| Formula | Symmetry | System | Theory | Remark | Volume [Å³/atom] | lab value |
|---|---|---|---|---|---|---|
| Al$_2$AuCuO$_4$ | P$\bar{6}$m2 | superlattice with a 1 + 1 repeat | PET-OMat-S (machine-learned potential) | - | 10.8 | - |
| Ru$_2$Si$_3$ | P$\bar{3}$m1 | - | DFT-LDA | - | 13.8 | Ru2Si3 (P-4c2): volume = 13.47 Å³/atom (diffraction) |
| rutile-type O$_2$W | - | - | GGA-PBEsol | - | 10.9 | O2W (P21/c): volume = 11.09 Å³/atom (diffraction) |
| Ga$_2$InP$_3$ | Cmc2$_1$ | -2.4% isotropic strain within the (100) plane | PET-MAD-S 1.6 (machine-learned potential) | - | 21.3 | - |
| Cd4PbS4Se | R3m | - | GGA-PBEsol | - | 27.1 | - |
| BeMn$_3$Te$_4$ | P3m1 | - | SevenNet-0 (machine-learned potential) | not the ground state | 29.9 | - |
| MnNb$_5$ | P4/mmm | - | HSE | - | 16.6 | - |
| PdPtRhZr | Pmmm | - | DFT-LDA | - | 15.2 | - |